| Crystal | Space group | System | observed | Theory | Remark | Result |
|---|---|---|---|---|---|---|
| HfNbCN | R3m | Cl substituting for C, 1 in 7 | - | DFT (PBEsol) | - | near-Fermi-level density of states (DOS, window half-width ≈ 0.4 eV) 0.373 states/eV per atom |
| NaAlSTe | Pmm2, #25 | Bi-for-Te substitution, 1 of 8 replaced | - | SevenNet-l3i5 (machine-learned potential) | - | energy of substitution 1.17 eV |
| Al4P3Sb | R3m, #160 | S-for-P substitution (site 1 of 3), 1 of 12 replaced | - | r2SCAN meta-GGA | doubtful | total magnetic moment per cell 0.225 Bohr magnetons; max. atomic spin moment ms 0.007 Bohr magnetons |
| ZrMoTe8 | P422, #89 | - | - | DFT (PBEsol) | - | near-Fermi-level density of states (DOS, window half-width ≈ 0.4 eV) 0.344 states/eV per atom |
| KO4Cl | Pnma, #62 | - | a = 8.768, b = 5.624, c = 7.204 Å (120 K, diffraction, on the paper's own axes), density 2.5 g/cm³ | DFT (PBE) | - | a 9.041 Å; unit-cell parameter b 5.807 Å; unit cell dimension c 7.428 Å; mass per unit volume 2.360 g/cc; ⟨dNN⟩ 1.706 Å; shortest interatomic distance d_min 1.453 Å |
| MgCd2Hg3Te6 | P3m1, #156 | neutral vacant Cd site (site 2 of 2), 36-atom cell, chemical potentials of the pure elements | - | DFT-LDA | doubtful: it includes the strain energy of another functional's geometry | formation energy E_f 2.52 eV |
| CsGaTeS | Cc | - | - | PET-OMat-S+D3(BJ) (machine-learned potential) | - | polycrystalline shear modulus in the Voigt-Reuss-Hill approximation 5.89 GPa; Hill-averaged Young's modulus 15.38 GPa; maximum zone-centre phonon frequency ω_max of the modelled cell 347.7 cm⁻¹; Poisson's ratio (Voigt–Reuss–Hill average) 0.306; longitudinal wave velocity of the polycrystalline aggregate 2.229 km/s; polycrystalline transverse sound velocity 1.179 km/s |
| SnGeSi4 | C2221, #20 | - | - | DFT (PBE) | doubtful: it includes the strain energy of another functional's geometry | ΔEf 0.09 eV atom⁻¹ |
| Ba2YNbO6 | Fm-3m, #225 | (110) face, 11.9 Å slab | bulk Ba2YNbO6 (Fm-3m): band gap 3.8 eV (powder, diffuse reflectance) | HSE06@PBE | - | computed Eg 3.96 eV |
| ZnSnSb2 | - | thin (110)-oriented layer, ~9 Å thick | - | DFT (PBEsol) | - | EA 4.48 eV |
| WC-type NbN | - | (11-20) face, 8.9 Å slab | NbN (phase not stated): work function 3.92 eV | DFT-LDA | - | work function 4.34 eV |
| LaAu | Cmcm | under -0.5% of biaxial strain in the (001) plane | - | DFT (PBEsol) | - | near-Fermi-level density of states (DOS, window half-width ≈ 0.4 eV) 0.822 states/eV per atom |
| CdCl2-type CdBr2 | - | 2D slab, 2-layer-thick film | - | PBE+D3(BJ) | - | ⟨dNN⟩ 2.795 Å; thickness between the outermost atoms 9.513 Å; mean interlayer d-spacing 6.344 Å |
| YScSiO5 | C2, #5 | Cl-for-O substitution (site 3 of 10), 1 of 20 replaced | - | r2SCAN meta-GGA | - | a 14.16 Å; unit-cell parameter b 6.638 Å; unit cell dimension c 10.30 Å; average nearest-neighbor distance at the doped site 2.134 Å; per-atom volume change ΔV/V0 2.547 % |
| YNbO4 | P2/c | - | - | SCAN | - | directionally averaged hole effective mass (harmonic mean) 1.779 m_e |
| SnGeHf2O8 | Cmm2, #35 | neutral vacant O site (site 3 of 4), 24-atom cell, chemical potentials of the pure elements | - | DFT (PBE) | - | formation energy E_f 4.04 eV |